Experiment gives LiInTe2 (tetragonal, I-42d) at ambient pressure a band gap of 1.5 eV (direct). PBE0+SOC gives LiInTe2 (P-3m1) (at 2 GPa) a theoretical electronic band gap of 1.20 eV.
PBEsol gives KNbO$_{6}$Sc$_{2}$ (No. 146) a Voigt–Reuss–Hill shear modulus of 59.21 GPa, a Hill-averaged Young's modulus of 154.8 GPa, an elastic stiffness constant C$_{11}$ of 240.8 GPa, an elastic stiffness constant C$_{12}$ of 112.2 GPa and an elastic stiffness constant C$_{13}$ of 75.16 GPa.
rVV10 gives AcNa$_{2}$S$_{4}$Y (No. 10) (remark: doubtful: it includes the strain energy of another functional's geometry) a ΔE$_{f}$ of -1.96 eV atom⁻¹.
Measurements on Gd2Si2O7 (P-1) find a volume of 12.29 Å³/atom (diffraction). MACE-MPA-0 (machine-learned potential) predicts that Gd2Si2O7 (C2/m) has a volume per atom of 13.8 Å3/atom.
PBEsol predicts that Cu2MgSiTe4 (I-42m, tetragonal) has an elastic stiffness constant C$_{13}$ of 44.72 GPa, an elastic stiffness constant C$_{33}$ of 69.05 GPa, an elastic stiffness constant C$_{44}$ of 28.18 GPa, a Hill-averaged Poisson ratio of 0.329, a polycrystalline P-wave velocity of 3.948 km/s and an aggregate shear-wave velocity V$_{S}$ of 1.995 km/s.
HSE06 gives V5Mo2 (I4/mmm) (at 10 GPa) a volume per atom of 13.1 Å3/atom.
r²SCAN gives CsCdYF6 (P312, trigonal) (remark: without LO-TO splitting) a highest-frequency Γ mode without LO–TO splitting of 450 1/cm.
HSE06 gives GaIn$_{2}$La$_{3}$ (No. 164) (uniaxial [11$\bar{2}$0] strain of +1.5%) an average DOS within approximately ±0.2 eV of the Fermi level of 0.344 states/eV per atom, a strain energy of 1.446 meV atom⁻¹ and a uniaxial stress σ (positive in tension) of 1.003 GPa.
optB86b-vdW predicts that TaReS3Te (P3m1) has an average DOS within approximately ±0.2 eV of the Fermi level of 0.915 states/eV per atom and a max. atomic spin moment m$_{s}$ of 0.006 Bohr magnetons.
PBEsol predicts that GaSbTe$_{3}$ (No. 11) has a lowest q = 0 optical phonon frequency ν$_{opt}$ (minus sign if imaginary) of 17.40 1/cm.
r²SCAN predicts that CrB-type YGe (Cmcm) (+1.6% biaxial strain in the (001) plane) has an average DOS within approximately ±0.2 eV of the Fermi level of 0.444 states/eV per atom, an average Fermi velocity of 5.066 10⁵ m/s, a strain energy of 6.362 meV atom⁻¹ and an average of the two in-plane principal stresses (tension taken as positive) of 2.746 GPa.
r2SCAN+rVV10 predicts that Te$_{2}$V (No. 187) (-1% isotropic strain within the (0001) plane) has a net magnetic moment μ of 0.33 μ_B/atom.